{"compound": "gadolinium cobalt oxide (GdCoO₃)", "space_group": "R3̄c", "method": "a learned potential, Reuss's bound at 300 K, on a structure that the potential relaxed and DFT didn't", "MLIP-predicted bulk modulus (Reuss average) at 300 K [GPa]": 208.3}
{"compound": "yttrium monosilicide", "space_group": "Pnma", "method": "a learned potential, Reuss's bound at 300 K, on a structure that the potential relaxed and DFT didn't", "MLIP-predicted bulk modulus (Reuss average) at 300 K [GPa]": 76.2}
{"compound": "intermetallic DyRhBi", "space_group": "P6̄2m", "method": "a learned potential, Reuss's bound at 300 K, on a structure that the potential relaxed and DFT didn't", "MLIP-predicted bulk modulus (Reuss average) at 300 K [GPa]": 101}
{"compound": "LiInS2", "space_group": "Pmc21", "method": "PET-OMAD, Reuss's bound at 300 K (on a structure that the potential relaxed and DFT didn't)", "MLIP-predicted bulk modulus (Reuss average) at 300 K [GPa]": 36}
{"compound": "ZnV2O6", "space_group": "Pbcn", "measured": "ZnV2O6 (monoclinic ambient phase, C2/m): bulk modulus = 129 GPa (300 K, high-pressure synchrotron powder XRD)", "method": "a learned potential, Reuss's bound at 300 K, on a structure that the potential relaxed and DFT didn't", "MLIP-predicted bulk modulus (Reuss average) at 300 K [GPa]": 149.1}
{"compound": "ZnCoO2", "space_group": "R-3m", "method": "a learned potential, Reuss's bound at 300 K, on a structure that the potential relaxed and DFT didn't", "MLIP-predicted bulk modulus (Reuss average) at 300 K [GPa]": 186.9}
{"compound": "hafnium titanium boride (HfTi₂B₄)", "space_group": "Immm", "method": "PET-OMAD, Reuss's bound at 300 K (on a structure that the potential relaxed and DFT didn't)", "MLIP-predicted bulk modulus (Reuss average) at 300 K [GPa]": 196}
{"compound": "intermetallic LiCu₃Zn₂", "space_group": "P3̄m1", "method": "PET-OMAD, Reuss's bound at 300 K, on a structure that the potential relaxed and DFT didn't", "MLIP-predicted bulk modulus (Reuss average) at 300 K [GPa]": 92}
{"compound": "intermetallic Tb₂MgPd", "space_group": "Fm3̄m", "method": "a learned potential, Reuss's bound at 300 K, on a structure that the potential relaxed and DFT didn't", "MLIP-predicted bulk modulus (Reuss average) at 300 K [GPa]": 62.8}
{"compound": "Na2Pd3Ge5", "space_group": "Ibam", "method": "a learned potential, Reuss's bound at 300 K, on a structure that the potential relaxed and DFT didn't", "MLIP-predicted bulk modulus (Reuss average) at 300 K [GPa]": 78.6}
{"compound": "Cu2HgCdIn2", "space_group": "Pmma", "method": "a learned potential, Reuss's bound at 300 K, on a structure that the potential relaxed and DFT didn't", "MLIP-predicted bulk modulus (Reuss average) at 300 K [GPa]": 64.8}
{"compound": "Li4PtH2F2", "space_group": "I4/mmm", "method": "PET-OMAD, Reuss's bound at 300 K (on a structure that the potential relaxed and DFT didn't)", "MLIP-predicted bulk modulus (Reuss average) at 300 K [GPa]": 31}
{"compound": "terbium nickel arsenide (TbNi₂As₂)", "space_group": "P4/nmm", "method": "a learned potential, Reuss's bound at 300 K, on a structure that the potential relaxed and DFT didn't", "MLIP-predicted bulk modulus (Reuss average) at 300 K [GPa]": 129.8}
{"compound": "Zr3B4C", "space_group": "R-3m", "method": "a learned potential, Reuss's bound at 300 K, on a structure that the potential relaxed and DFT didn't", "MLIP-predicted bulk modulus (Reuss average) at 300 K [GPa]": 237}
{"compound": "lanthanum phosphate", "space_group": "Cmcm", "measured": "LaPO4 (P21/c): bulk modulus = 125 GPa (single crystal, high-pressure single-crystal X-ray diffraction)", "method": "PET-OMat, Reuss's bound at 300 K (on a structure that the potential relaxed and DFT didn't)", "MLIP-predicted bulk modulus (Reuss average) at 300 K [GPa]": 90}
{"compound": "iridium zinc germanide (Ir₃Zn₂Ge)", "space_group": "P3̄m1", "method": "a learned potential, Reuss's bound at 300 K, on a structure that the potential relaxed and DFT didn't", "MLIP-predicted bulk modulus (Reuss average) at 300 K [GPa]": 227.1}